Calculated properties

compound  symmetry  case  measured  method  mean atomic volume [Å³ per atom]
A15 Nb3Te  -  -  -  N12  18
NiPdSi  P4/nmm  -  -  PBEsol  12
Co4NiPt  Pmn21  2 + 2 superlattice  -  EAM (force field)  12
ordered Sn0.125Ge0.125Si0.75  I-4, tetragonal  superlattice period 3 + 3  -  GFN1-xTB (tight binding)  23
CsRhS2  R-3m, rhombohedral  -  -  r²SCAN  22
TiNbPd4Al2  P-6m2, hexagonal  superlattice period 1 + 1  -  PBEsol  16
Ir2PtNi  I-4m2, tetragonal  -  -  r2SCAN+rVV10  13
Ni3Li  Pm-3m, cubic  -  -  PBEsol  10
CrMnAsP  P21  2 + 2 superlattice  -  PBEsol  13
MoWCr10  Pmma  2 + 2 superlattice  -  r²SCAN  12
TiPtSi2  Cmcm  -  -  r²SCAN  15
Ti2CuAl3  P-6m2, hexagonal  -  -  PBEsol  15
CdTiAlGa  Pmmm, orthorhombic  superlattice period 3 + 3  -  r²SCAN  17
BaLi2Ga  R-3m  -  -  SevenNet-l3i5 (machine-learned potential)  27
rutile NbO2  -  -  NbO2 (I41/a): volume 11.71 Å³/atom (diffraction)  PBEsol  12
VCrGaC  P-3m1, trigonal  -  -  PET-OMat-S (machine-learned potential)  12
V3Mo3Si2  R32, rhombohedral  superlattice period 1 + 1  -  PBEsol  13
Ga3AsSb2  F222, orthorhombic  -  -  MACE-MPA-0 (machine-learned potential)  22
Ir3PtCoNi  Pm, monoclinic  superlattice period 1 + 1  -  PBEsol  13
HfZrZnN  Amm2, orthorhombic  superlattice period 1 + 1  -  r²SCAN  15
CaIrPtSiGe  Pmm2, orthorhombic  superlattice period 1 + 1  -  HSE06  18
HfRuSi  P-6m2, hexagonal  -  -  r2SCAN+SOC  16
Zr6FeSe2  P-62m, hexagonal  -  -  PBEsol  19
La4Zn2Al  R-3m, rhombohedral  -  -  PET-OMat-S (machine-learned potential)  29
InBr  Fm-3m, cubic  -  InBr (Cmcm): volume 32.67 Å³/atom (diffraction)  HISS  37
wolframite-type InVO4  P2/c  -  InVO4 (Cmcm): volume 13.53 Å³/atom (diffraction)  PET-MAD-S 1.6 (machine-learned potential)  11
SnSeS  P3m1, trigonal  superlattice period 3 + 3  -  r2SCAN+D3(BJ)  25
TiTaMoCo  Imm2  -  -  MACE-MPA-0 (machine-learned potential)  15
TaTiCo2  Pmmm  3 + 3 superlattice  -  EAM (force field)  14
Sn2CdGeSeSTe2  Pm  2 + 2 superlattice  -  r2SCAN+rVV10  27
PtSn4-type IrSn4  -  -  IrSn4 (I41/acd): volume 22.66 Å³/atom (diffraction)  r²SCAN  23
PbGe5  P21/m, monoclinic  -  -  PBEsol  26